{"formula": "AsF6Rb", "sg": "R-3, rhombohedral", "case": "-0.8% axial strain in the [0001] direction", "xc": "PBE+D3", "remark": "doubtful: this method may have relaxed the cell to another structure than the given one", "atomic volume [Å³/atom]": 16.3}
{"formula": "GaMn6Sn", "sg": "P-6m2, hexagonal", "xc": "DFT-PBEsol", "atomic volume [Å³/atom]": 12.4}
{"formula": "Sr3Co2O5Cl2", "sg": "I4/mmm", "xc": "PBE+D3(BJ)", "atomic volume [Å³/atom]": 14.8, "measured": "volume = 15.33 Å³/atom (diffraction)"}
{"formula": "AuPdSb4Sn4", "sg": "C222, orthorhombic", "xc": "DFT-PBEsol", "atomic volume [Å³/atom]": 24.7}